DFT results

Crystal  Space group  Theory  Result  experimental value
Cs$_4$HF$_3$  Pm$\bar{3}$m, #221  r²SCAN+rVV10  mean atomic volume 27.0 Å^3/atom  -
Tl2Te3  C2/c  r²SCAN+rVV10  energy above the convex hull 0.0 meV per atom; atomization energy per atom 2.67 eV per atom; crystallographic density D$_x$ 7.88 g cm⁻³; ΔE$_f$ with SOC -0.174 eV per atom  formation enthalpy -90.2 kJ/mol (at 298 K, by electromotive force measurements); Tl2Te3 (monoclinic, Cc): density 7.988 g/cm³ (X-ray density, X-ray diffraction)
Al$_2$Ba$_4$NaB$_8$O$_{18}$Cl$_3$  P4$_2$nm, #102  r²SCAN  zz component of the Na electric-field-gradient tensor in its principal axis system -1.19 ×10²¹ V/m²; electric field gradient asymmetry η at the sodium nucleus 0.23; magnitude of the Na quadrupole coupling constant 3.00 MHz; highest nuclear quadrupole resonance frequency of sodium 1.51 MHz; zz component of the Ba electric-field-gradient tensor in its principal axis system 9.33 ×10²¹ V/m²; electric field gradient asymmetry η at the barium nucleus 0.91  -
PdCo$_2$  I4/mmm, #139  r²SCAN  volume-specific absorption cross-section σ$_{abs}$/V of a small sphere in H₂O (400–700 nm) 16 μm²/μm³; volume-specific absorption cross-section σ$_{abs}$/V of a small sphere in H₂O (700–1350 nm) 3.9 μm²/μm³  -
Mo$_2$TiS$_4$  C2/m, #12  r²SCAN  magnetic moment per atom 0.00 μB/atom  -
GaZn$_3$Y  I4mm, #107  r²SCAN  mean atomic volume 17.8 Å^3/atom  -
ZnTe5  Cmmm  r²SCAN+rVV10  ε$_2$ at 0.5 eV excluding the intraband (Drude) term 67; ε$_2$ at 0.75 eV excluding the intraband (Drude) term 53; ε$_2$ at 1 eV excluding the intraband (Drude) term 58; ε$_2$ at 1.25 eV excluding the intraband (Drude) term 56; ε$_2$ at 1.5 eV excluding the intraband (Drude) term 44; ε$_2$ at 2 eV excluding the intraband (Drude) term 15  -
Cu$_2$GeF$_8$  C2/m, #12  r²SCAN+rVV10 shifted to the HSE06 gap  lowest photon energy with direct absorption coefficient α$_{dir}$ ≥ 1 μm⁻¹ 5.10 eV; theoretical absorption threshold measured from the band-gap energy 0.09 eV; lowest photon energy with direct absorption coefficient α$_{dir}$ ≥ 10 μm⁻¹ 5.89 eV; direct optical absorption coefficient α at λ = 589 nm 0.00 per μm; ideal PCE at 0.5 μm absorber thickness (direct transitions only) 0.0 %  -
Ba$_2$Li$_7$  R$\bar{3}$m, #166  r²SCAN  real part of the relative permittivity at 633 nm -9.2; optical dielectric constant (imaginary part, 633 nm) 3.7  -
Zn$_6$Au$_2$Pd  C2/m, #12  r²SCAN  shortest Pd–Zn distance 2.63 Å; closest Zn–Zn contact distance 2.63 Å; shortest Au–Zn distance 2.65 Å  -
Ir$_2$NiMg  C2/m, #12  r²SCAN  ε$_2$ at 3 eV excluding the intraband (Drude) term 15; ε$_2$ at 5 eV excluding the intraband (Drude) term 5.5  -
PaCoRbS$_3$  Cmcm, #63  r²SCAN  intraband plasma frequency 0.70 eV; root mean square (RMS) electron velocity on the Fermi surface 1.42 ×10⁵ m/s; product of electrical resistivity ρ and carrier mean free path λ 160 ×10⁻¹⁶ Ω m²; ω$_p$,min 0.18 eV; ω$_p$,max 1.09 eV; ρ × λ (best axis) 71.8 ×10⁻¹⁶ Ω m²  -